Computed values

With GGA-PBE, we obtain for a neutral Nb-site vacancy in Nb2BaSrO6 [Fm-3m] (30-atom supercell) a D(E) averaged from about 0.4 eV below to about 0.4 eV above EF of 0.072 states/eV per atom.
With r2SCAN meta-GGA, we obtain for a (111)-oriented surface of Pd (slab thickness = 6.8 Å) an electron work function of 5.3 eV. Experiment gives it a work function of 5.67 eV ((111) face, from a review of measurements).
Calculations on a (11-20)-oriented surface of GaInAsSb [R3m] (slab thickness = 4.4 Å) with DFT-LDA yield an electron affinity (EA) of 3.9 eV.
Calculations on a (11-20)-oriented surface of Zn2SSe [R3m] (slab thickness = 3.9 Å) with DFT-LDA yield a calculated VBM–CBM gap of 2.5 eV.
Calculations on a (100) film of CoPt2Ni3 (about 13 Å thick (on the ordered crystal's own axes), with Pd for the outermost Pt) with PBE+rVV10L yield a magnetic moment per atom of 0.8 μB/atom.
Calculations on a (001)-oriented surface of NaSi2 [P4132] (slab thickness = 4.8 Å) with GGA-PBE (remark: doubtful: it includes the strain energy of another functional's geometry) yield a surface energy σ of 0.6 J m-2.
With MACE-MPA-0 (machine-learned potential), we obtain for Nb4SiGe2Sn3 [Imm2] a largest normal-mode wavenumber at the simulation cell's Brillouin-zone center of 331.2 1/cm.
Calculations on substitutional Cd on the Ga site in AlGaB2N4 [P3m1] (1 out of 4) with MACE-MPA-0 (machine-learned potential) yield a substitution energy E_sub of 3.8 eV.